formula; space group; case; method; remark; result; measured
wurtzite ZnSe; P63mc; -; DFT (PBE); -; "shear modulus (VRH average) 26.86 GPa; Young's modulus (Voigt–Reuss–Hill average) 69.60 GPa; elastic stiffness constant C11 94.78 GPa; elastic stiffness constant C12 42.21 GPa; elastic stiffness constant C13 31.29 GPa"; ZnSe (F-43m): shear modulus = 28.9 GPa (polycrystal, ultrasonic pulse-echo overlap), Young's modulus = 69 GPa
CoPt2Ni; Pmmm; -; EAM (force field); -; "shear modulus (VRH average) 60.92 GPa; Young's modulus (Voigt–Reuss–Hill average) 167.6 GPa; Poisson's ratio (Hill) 0.375; polycrystalline P-wave velocity 4.294 km/s; transverse elastic wave velocity in the polycrystal 1.920 km/s; elastic Debye temperature θD 276.0 K"; -
2H-germanium; -; lonsdaleite-type starting structure; PET-MAD-S 1.6 (machine-learned potential); -; "shear modulus (VRH average) 38.00 GPa; Young's modulus (Voigt–Reuss–Hill average) 94.02 GPa; elastic stiffness constant C11 114.6 GPa; elastic stiffness constant C12 38.59 GPa; elastic stiffness constant C13 22.77 GPa; elastic stiffness constant C33 139.2 GPa"; Ge (Fd-3m): shear modulus = 54.6 GPa, Young's modulus = 138 GPa
In2VCS; P-6m2, hexagonal; -; PET-OMat-S (machine-learned potential); -; "shear modulus (VRH average) 22.75 GPa; Young's modulus (Voigt–Reuss–Hill average) 61.97 GPa; elastic stiffness constant C11 134.6 GPa; elastic stiffness constant C12 73.50 GPa; elastic stiffness constant C13 25.79 GPa; elastic stiffness constant C33 156.3 GPa"; -
ScAuO2; R-3m, rhombohedral; at a pressure of 10 GPa; SevenNet-l3i5 (machine-learned potential); -; "shear modulus (VRH average) 30.36 GPa; Young's modulus (Voigt–Reuss–Hill average) 85.91 GPa; elastic stiffness constant C11 203.5 GPa; elastic stiffness constant C12 105.5 GPa; elastic stiffness constant C13 153.5 GPa; elastic stiffness constant C33 407.5 GPa"; -
ordered PtNiGe0.5Si1.5; Pm, monoclinic; -; PET-OMat-S (machine-learned potential); -; "shear modulus (VRH average) 64.33 GPa; Young's modulus (Voigt–Reuss–Hill average) 170.2 GPa"; -
ordered Mg0.5Zn0.5O; R-3m, rhombohedral; -; DFT (r2SCAN); -; "shear modulus (VRH average) 91.68 GPa; Young's modulus (Voigt–Reuss–Hill average) 234.9 GPa; relative energy E_rel (reference: Pmc21 structure) -0.85 meV per atom"; -
CuPt-ordered GaP0.5As0.5; -; -; GFN1-xTB (tight binding); -; "shear modulus (VRH average) 34.13 GPa; Young's modulus (Voigt–Reuss–Hill average) 86.70 GPa; elastic stiffness constant C11 114.6 GPa; elastic stiffness constant C12 41.58 GPa; elastic stiffness constant C13 33.30 GPa; elastic stiffness constant C33 120.4 GPa"; -
FeZnSSe; Cm, monoclinic; -; MACE-MPA-0 (machine-learned potential); doubtful; "shear modulus (VRH average) 18.48 GPa; Young's modulus (Voigt–Reuss–Hill average) 49.65 GPa; Γ-point frequency of the computational cell's topmost phonon branch 271.9 cm^-1; Poisson's ratio (Hill) 0.344; polycrystalline P-wave velocity 4.104 km/s; transverse elastic wave velocity in the polycrystal 2.003 km/s"; -
Sr6SnPbO2; Fm-3m, cubic; -; DFT (PBE); -; "shear modulus (VRH average) 34.78 GPa; Young's modulus (Voigt–Reuss–Hill average) 82.11 GPa; elastic stiffness constant C11 83.52 GPa; elastic stiffness constant C12 22.46 GPa; elastic stiffness constant C44 37.94 GPa; Poisson's ratio (Hill) 0.180"; -
cubic perovskite lead metagermanate; -; -; DFT (r2SCAN); -; "shear modulus (VRH average) 128.4 GPa; Young's modulus (Voigt–Reuss–Hill average) 319.2 GPa; elastic stiffness constant C11 333.9 GPa; elastic stiffness constant C12 143.2 GPa; elastic stiffness constant C44 156.8 GPa"; -
PbCu2; I4/mmm, tetragonal; -; EAM (force field); -; "shear modulus (VRH average) 22.47 GPa; Young's modulus (Voigt–Reuss–Hill average) 61.91 GPa; elastic stiffness constant C11 107.7 GPa; elastic stiffness constant C12 72.23 GPa; elastic stiffness constant C13 73.44 GPa; elastic stiffness constant C33 106.0 GPa"; -